Computed values

Experimentally, unstrained Si (phase not stated) has a band gap of 1.12 eV (indirect, intrinsic). Within PBE0@PBE, monoclinic silicon (space group C2/m) (+2.4% uniaxial strain along [100]) is found to have a calculated VBM–CBM gap of 1.46 eV.

Ba4MnNiO6 (space group Cc) was studied in PBE+U, where its heat of formation equals -2.46 eV atom⁻¹.

WSeS (space group Cm) (-2% biaxial strain in the (001) plane) was studied in PET-OMAD-S+D3(BJ) (machine-learned potential), where its elastic strain energy equals 13.54 meV atom⁻¹ and its half-trace of the in-plane stress tensor (compression negative) equals -6.224 GPa.

Within DFT (PBEsol), CsBiMo2O8 (space group P-3m1) (remark: doubtful) is found to have a hole effective mass mh* harmonically averaged over directions of 1.894 m_e.

YSc2InAs4 (space group I4/mmm) was studied in DFT (PBEsol), where its mean atomic volume equals 21.8 A^3/atom.

Measurements on unstrained SiC (4H, P63mc) find a hole mass of 1 m_e (density-of-states). Within DFT-LDA, 4H-silicon carbide (-1% biaxial strain in the (0001) plane) is found to have a hole effective mass mh* harmonically averaged over directions of 0.783 m_e, an elastic strain energy of 4.026 meV atom⁻¹ and a half-trace of the in-plane stress tensor (compression negative) of -6.523 GPa.

When unstrained CdAl2S4 (defect chalcopyrite, I-4) is measured, a = 5.564, c = 10.32 Å (298 K). When unstrained CdAl2S4 (thiogallate, I-4) is measured, the density is 3.06 g/cm³. Within r2SCAN meta-GGA, thiogallate-type cadmium thioaluminate (+1.2% biaxial strain in the (110) plane) is found to have a cell length c of 10.27 Å, a theoretical density of 3.031 g/cm^3, an average nearest-neighbour interatomic distance of 2.302 Å, a min. Al–1NN distance of 2.258 Å, a longest center-to-vertex distance in the Al coordination polyhedron of 2.269 Å and a strain along the (110) plane normal of -0.802 %.

Within r2SCAN meta-GGA, tetragonal CrBaSb₂ (space group I4/mmm) is found to have a N(E) within ~0.2 eV of EF of 0.646 states/eV per atom and a largest on-site spin moment of 3.647 μ_B.

monoclinic NbTaO₅ (space group Pm) was studied in PW91, where its mean atomic volume equals 14.3 A^3/atom.

In the lab, Ru (P63/mmc) shows a volume of 13.57 Å³/atom (diffraction). fcc ruthenium was studied in RPBE, where its mean atomic volume equals 14.0 A^3/atom.

TaWMo2 (space group P2/m) (+2% biaxial strain in the (001) plane) was studied in r2SCAN meta-GGA, where its unit-cell parameter a equals 2.830 Å, its b-axis length equals 4.579 Å, its cell length c equals 5.216 Å, its theoretical density equals 13.91 g/cm^3, its average nearest-neighbour interatomic distance equals 2.728 Å and its min. Mo–1NN distance equals 2.727 Å.

Within DFT (PBEsol), rhombohedral zinc germanium nitride (space group R3̄m) is found to have an elastic stiffness coefficient c13 of 94.11 GPa, an elastic stiffness coefficient c33 of 419.9 GPa, an elastic stiffness coefficient c44 of 55.79 GPa, a Poisson's ratio (Hill) of 0.295, an isotropic aggregate VP of 6.970 km s⁻¹ and a S-wave velocity of the polycrystalline material of 3.761 km s⁻¹.

Within DFT-LDA, tetragonal MnCaSb₂ (space group I4/mmm) (remark: not the ground state) is found to have a N(E) within ~0.2 eV of EF of 0.706 states/eV per atom, a DOS spin polarization near EF of -9.40 % and a largest on-site spin moment of 3.231 μ_B.

Within BLYP+D3, monoclinic Ga₆P₃As₂Sb (space group Cm) (+1% biaxial strain in the (010) plane) is found to have a mean atomic volume of 24.2 A^3/atom.

cubic AlRuMnTa (space group F4̄3m) (-1.5% biaxial strain in the (001) plane) was studied in DFT (PBE), where its net magnetic moment μ equals 0.24 μB/atom.

trigonal RhRu₅ (space group P3̄m1) was studied in PET-OMat-S (machine-learned potential), where its mean atomic volume equals 13.8 A^3/atom.

Within DFT (PBEsol), cubic Mg₂Pd (space group Fm3̄m) is found to have a mean atomic volume of 20.5 A^3/atom.

monoclinic Mo₂TiZrSi₈ (space group Pm) was studied in r2SCAN meta-GGA, where its avg. NN distance at the Zr site (10 neighbors) equals 2.782 Å.

In experiments on GaP (F-43m), the volume is 20.24 Å³/atom (diffraction). zinc-blende gallium phosphide (space group F4̄3m) was studied in DFT (PBE), where its mean atomic volume equals 20.9 A^3/atom.

Within PW91, TiRuO3 (space group R3c) (at 7.5 GPa) is found to have a mean atomic volume of 10.1 A^3/atom.

Within SevenNet-l3i5 (machine-learned potential), trigonal Ti₃SrBa₂O₉ (space group P3̄m1) is found to have a heat of formation of -3.10 eV atom⁻¹.

In the lab, YCo5 (P6/mmm) shows a volume of 14.02 Å³/atom (diffraction). YCo5 (space group P6/mmm) was studied in DFT (PBEsol), where its mean atomic volume equals 13.1 A^3/atom.

An atomically thin sheet of MoWTe₄ (-0.8% biaxial strain in its plane) was studied in RPBE, where its ionization potential equals 4.70 eV.

hexagonal Ca₄Cd₄As₃PCl₄ (space group P6̄m2) (+1% biaxial strain in the (0001) plane) was studied in DFT (PBE), where its elastic strain energy equals 1.544 meV atom⁻¹ and its half-trace of the in-plane stress tensor (compression negative) equals 0.989 GPa.